Calculations on LiHfPtIn in #216 with DFT-HSE06 yield a theoretical E_gap of 1.40 eV.
With DFT-HSE06, we obtain for K4Te2(CO3) in #164 a theoretical E_gap of 1.88 eV.
With DFT-PBE, we obtain for Ta2OsRh in #123 a theoretical E_gap of 0.00 eV.
With DFT-HSE06, we obtain for Pb3Te2Se in #44 a theoretical E_gap of 1.00 eV.
Calculations on FeCl2F in #9 with r2SCAN+U+rVV10 yield a theoretical E_gap of 1.68 eV.
With DFT-PBE, we obtain for Sc2Zr3Si4 in #14 a theoretical E_gap of 0.00 eV.
Calculations on 3R-tungsten(IV) sulfide with DFT-HSE06 yield a theoretical E_gap of 1.55 eV. Experiment gives it an optical gap of 2.07 eV (3R).
With DFT-r2SCAN, we obtain for RhIr2B3 in #194 a theoretical E_gap of 0.00 eV.
Calculations on Li2AuF5 in P-1 with DD-r2SCANH with spin-orbit coupling yield a theoretical E_gap of 6.41 eV.
Calculations on RbCdSb in #187 with DFT-HSE06 yield a theoretical E_gap of 0.62 eV.
With DFT-HSE06, we obtain for thallous bromide in #216 a theoretical E_gap of 3.59 eV. In experiments on TlBr (CsCl type, Pm-3m), the band gap is 2.68 eV.
With DFT-HSE06, we obtain for Y2PdSb2 in #186 a theoretical E_gap of 0.00 eV.
Calculations on bismuth(III) iodide in #193 with r2SCAN+rVV10 yield a theoretical E_gap of 2.83 eV. In the lab, BiI3 (R-3) shows a band gap of 1.7 eV.
Calculations on vacancy-ordered double perovskite cesium hexachlorostannate(IV) in #225 with HSEsol yield a theoretical E_gap of 4.15 eV. As measured, it has an optical gap of 4.39 eV (powder, UV-vis absorption edge).
With DFT-HSE06, we obtain for potassium lutetium sulfide in #166 a theoretical E_gap of 3.28 eV. Experiment gives KLuS2 (R-3m) an optical gap of 4.03 eV (at room temperature, by photoluminescence excitation, on Eu-doped single-crystalline platelets).
Calculations on LiY2F7 in #127 with DFT-PBE yield a theoretical E_gap of 6.75 eV.